Calculated properties

According to PBEsol, YbHg₃ (P6₃/mmc) (remark: doubtful: two programs disagree under PBEsol) has a formation energy of -0.6 eV per atom.

At the r2SCAN level, AgHg2InSe2S2 (Fmm2) shows a volume of 27 Å³ per atom.

At the HSE06 level, the LaRhNP (100) surface (P4/nmm) (thickness t = 5.8 Å) shows a calculated band gap of 0.0 eV.

According to OFR2, a Si-on-In substitution (site 1 of 7) in In₇N₃P₃As (Cm) (14.3% Si-doped) has a density of states within about 0.4 eV of the Fermi level of 0.167 states/eV per atom.

At the HSE06 level, a Se-on-O substitution (site 1 of 2) in orthorhombic strontium hafnium oxide (Pnma) (1 of 24 replaced) shows a calculated widest gap near the Fermi level of 4.859 eV and a calculated gap between filled and empty levels of 4.859 eV. As measured, SrHfO3 (Pnma) has a band gap of 6.1 eV (film, spectroscopic ellipsometry).

At the r2SCAN level, a neutral missing Hf atom in HfZr₂N (Immm) (36-site supercell) shows a density of states within about 0.4 eV of the Fermi level of 0.621 states/eV per atom.

According to PBEsol, the Zr₄NiZn₃ (110) surface (P4/mmm) (thickness t = 6.9 Å) has a density of states within about 0.2 eV of the Fermi level of 1.040 states/eV per atom.

According to optB88-vdW, the Pd₂Cu₂Sn (001) surface (C2/m) (thickness t = 13.6 Å) has a work function of 4.7 eV.

According to PBEsol, LaPtAuSi2 (P4/nmm) has a formation energy of -1.0 eV per atom.

According to PBEsol, Lu substituting for Ti in TiS3 (P21/m) (1 in 8) (remark: doubtful: it includes the strain energy of another functional's geometry) has a substitution energy of -0.1 eV.

At the r2SCAN level, the Sc₂IrAg (110) surface (Fm3̄m) (thickness t = 9.3 Å) shows a surface energy of 1.4 J/m².

According to PBEsol, SrCaHgP2 (Cmc21) has a calculated band gap of 0.5 eV.

According to HSE06, AuCu₃In (Imma) has a calculated band gap of 0.0 eV.

At the mBEEF level, Cu₁₀Hg₄AlGa (Cmmm) (remark: doubtful: it includes the strain energy of another functional's geometry) shows a formation energy of 0.0 eV per atom.

At the HISS level, the BeZnGe₂As₄ (100) surface (I4̄2m) (thickness t = 13.8 Å) shows a calculated band gap of 0.2 eV.

At the PBEsol level, the (110) surface of Ni3Cu (P4/mmm) (3.5 Å film) shows a magnetic moment of 0.5 μB per atom.

According to TM, a neutral Na-on-At antisite in Cs2NaLuAt6 (Fm-3m) (30-atom cell, from the pure elements) (remark: doubtful: it includes the strain energy of another functional's geometry) has a formation energy of 3.5 eV.

According to r2SCAN, Mn2CoPdNi4 (Pmmm) has a density of states within about 0.4 eV of the Fermi level of 0.611 states/eV per atom, a spin polarisation near the Fermi level of -41.87 % and a largest spin moment on one atom of 3.739 μB.

At the r2SCAN level, the Zr₂Ga (101̄0) surface (P6₃/mmc) (thickness t = 8.3 Å) shows a mean distance to the nearest neighbour of 2.797 Å, a distance between the film's outermost nuclei of 6.935 Å and a shortest distance between two atoms of 2.711 Å.

According to r2SCAN, the (11-20) surface of Ta3Cu2Al3 (P3m1) (4.4 Å film) has a work function of 4.3 eV.

At the r2SCAN+SOC level, Y2SnN (P63/mmc) (remark: doubtful: it includes the strain energy of another functional's geometry) shows a formation energy of -1.3 eV per atom.

At the r2SCAN level, the CaAu₂In (101̄0) surface (P6₃/mmc) (thickness t = 4.1 Å) shows a mean distance to the nearest neighbour of 2.854 Å, a distance between the film's outermost nuclei of 2.741 Å and a shortest distance between two atoms of 2.819 Å.

At the r2SCAN level, a neutral Ga-on-Cr antisite defect in Zn₂Cr₃GaSe₈ (R3̄m) (28-site supercell, all Δμ = 0 relative to the elemental phases) (remark: not the ground state) shows a formation energy of 0.9 eV.

At the PET-MAD-S 1.6 (machine-learned potential) level, a neutral B interstitial in La2Pd4GaAs3 (P-4m2) (30-atom cell, from the pure elements) shows a formation energy of 2.2 eV.